Computed values

AgGaTe2 [#122]; PET-OMat-S (machine-learned potential); cell volume per atom: 31.7 Å3/atom; vs lab value: volume = 29.51 Å³/atom (diffraction)
MgSc5Cu3Ni3 [#44]; DFT-HSE06; cell volume per atom: 16.3 Å3/atom
FeCu2In4 [Fmmm]; PET-OMat-S (machine-learned potential); cell volume per atom: 18.6 Å3/atom
Cd4HgSe5 [I-4m2]; DFT-HSE06; cell volume per atom: 29.1 Å3/atom
Co2Pd6Ni [#69]; EAM (force field); cell volume per atom: 13.7 Å3/atom
ordered Au4Cu3In0.5Ga0.5 [#65]; SevenNet-l3i5 (machine-learned potential) (remark: doubtful: it relaxed to a cell whose proportions differ from the given one's by over 8%); cell volume per atom: 15.9 Å3/atom
TaNbNi [Fmmm]; DFT-PBEsol; cell volume per atom: 15.2 Å3/atom
Y4TaN5 [I4]; DFT-r2SCAN; cell volume per atom: 13.7 Å3/atom
Hf2Ta2C3 [#12]; r²SCAN+SOC; cell volume per atom: 13.3 Å3/atom
CsRbAuP [#40]; BLYP; cell volume per atom: 36.6 Å3/atom
SrNiSi3 [#107]; MACE-MPA-0 (machine-learned potential); cell volume per atom: 17.5 Å3/atom
AgCdPS4 [C2]; DFT-HSE06; cell volume per atom: 24.8 Å3/atom
Al2GaS3 [C2/m]; r²SCAN+D3(BJ); cell volume per atom: 21.9 Å3/atom
ordered Mg0.4Zn0.6S0.2Se0.8 [#1]; PET-MAD-S 1.6 (machine-learned potential); cell volume per atom: 23.4 Å3/atom
LiOH [#40]; DFT-HSE06; cell volume per atom: 7.7 Å3/atom; vs lab value: LiOH (P4/nmm): volume = 9.08 Å³/atom (diffraction)
V8Ir [I4/mmm]; PET-OMAD-S (machine-learned potential); cell volume per atom: 13.0 Å3/atom